Simulation summary

Crystal  Space group  measured  Theory  Volume [Å3/atom]
Zr<sub>2</sub>RuB  P6<sub>3</sub>/mmc, hexagonal  -  AM05  16
delafossite copper(I) aluminate  R-3m, rhombohedral  volume = 10.04 Å³/atom (diffraction)  GGA-PBE  10